Calculated properties

NbS3Se5W3 in Pm, No. 6, nitrogen-for-sulfur substitution (site 2 of 3), sublattice concentration 1/6 by r2SCAN+SOC -> density of states within about 0.4 eV of the Fermi level 0.291 states/eV per atom
Co2SnY2 in P2/m, No. 10 by DFT-PBEsol -> volume 19.6 Å³ per atom
Mo3W4 in C2/m, No. 12 by LDA (VWN) -> density of states within about 0.2 eV of the Fermi level 0.542 states/eV per atom
Al2GaP3 in Cmc2_1, No. 36, (110) slab, 7.6-Å-thick slab by DFT-HSE06 -> ionization energy 6.23 eV
MgTlY in P-62m, No. 189, (10-10) slab, 6.5-Å-thick slab by DFT-r2SCAN -> density of states within about 0.2 eV of the Fermi level 1.078 states/eV per atom
RhSbSe4 in C2/m, No. 12, ultrathin sheet, 3-layer stack by HSE06+D3 -> calculated band gap 1.15 eV
CN4Nb4Ta in I4mm, No. 107, (110) slab, 6.6-Å-thick slab by DFT-r2SCAN -> mean distance to the nearest neighbour 2.121 Å, distance between the film's outermost nuclei 4.819 Å, shortest distance between two atoms 2.023 Å
Co2CuPt3 in P4/mmm, No. 123, (101) slab, 10.4-Å-thick slab by AM05 -> calculated band gap 0.00 eV
AlOSr3 in Pm-3m, No. 221, neutral vacancy on the oxygen sublattice, supercell size: 40 atoms, reference: pure elements by DFT-PBEsol (remark: doubtful) -> formation energy 6.21 eV
AgCuAl4 in P3m1, (11-20) surface, 5.7 Å film by DFT-HSE06 (remark: doubtful: the cells may differ in a second way, such as a distortion that only some of them made, so their differences needn't come from the stated change) -> density of states within about 0.2 eV of the Fermi level 0.290 states/eV per atom
NPdTi2 in P6_3/mmc, No. 194, (11-20) slab, 7.4-Å-thick slab by DFT-PBEsol -> surface energy 2.30 J/m²
CaCs2F4 in I4/mmm, No. 139, (001) slab, 14.7-Å-thick slab by HSEsol -> calculated band gap 6.83 eV
AgInLaSr, (110) surface slab, approximately 8 Å thick, with Zn on the outermost In sites by HISS+SOC -> density of states within about 0.2 eV of the Fermi level 0.652 states/eV per atom
C4Hf5N in I4/m, No. 87 by N12 (remark: doubtful: it includes the strain energy of another functional's geometry) -> formation energy -1.15 eV per atom
Al3Ga2N5 in R3m, No. 160, neutral vacancy on the gallium sublattice (site 1 of 2), periodic cell with 40 atoms by DFT-HSE06 (remark: doubtful) -> calculated widest gap near the Fermi level 1.004 eV; vs lab value: Al0.6Ga0.4N (alloy, wurtzite, P63mc): band gap = 4.72 eV (film, 295 K, optical transmission)
Cu2HgSnTe4 in I-42m, Mn substituting for Hg, 1 in 4 by PBEsol+DMFT -> largest lasting moment of a d shell in the paramagnet 4.796 μB, largest instantaneous moment of a d shell 4.819 μB
AsCuOPd in P4/nmm, No. 129, (100) slab, 5.8-Å-thick slab by PBEsol+DMFT -> calculated band gap 0.00 eV
O3ScY in Pnma, No. 62 by SevenNet-l3i5 (machine-learned potential) -> formation energy -3.53 eV per atom
CIn2Y6 in Fm-3m, No. 225, silicon-for-carbon substitution, sublattice concentration 1/4 by DFT-PBEsol -> density of states within about 0.4 eV of the Fermi level 0.689 states/eV per atom
tetragonal rutile O2Sn, nickel-for-tin substitution, sublattice concentration 1/8 by PBEsol+U -> calculated gap between filled and empty levels 0.000 eV
ScBiSb2Se6, neutral Se vacancy (site 6 of 6) in a sheet, 20-atom cell by DFT-PBEsol -> calculated widest gap near the Fermi level 0.387 eV, calculated gap between filled and empty levels 0.387 eV
Bi2PdSn6 in P31m, No. 157, cadmium-for-bismuth substitution, sublattice concentration 1/6 by DFT-r2SCAN -> substitution energy -0.13 eV
BaGeNi in P4/nmm, No. 129, (101) slab, 11.3-Å-thick slab by DFT-r2SCAN -> work function 3.11 eV
F6GeK2 in Fm-3m, No. 225, (111) slab, 14.2-Å-thick slab by DFT-r2SCAN -> ionization energy 8.63 eV